Crystal  Symmetry  System  Functional  Remark  Volume [Å³/atom]  measured
Ga3V3N8  P-6  -0.8% uniaxial strain along [11-20]  r2SCAN  -  12.9  -
Cr2MnB2  P4/mbm  -  PBEsol  not the ground state  8.5  -
C (carbon)  R-3  -  LDA  -  5.5  C (Fd-3m): volume = 5.67 Å³/atom (293 K, diffraction)
SbGaN2  P3m1  -  MACE-MPA-0 (machine-learned potential)  -  17.3  -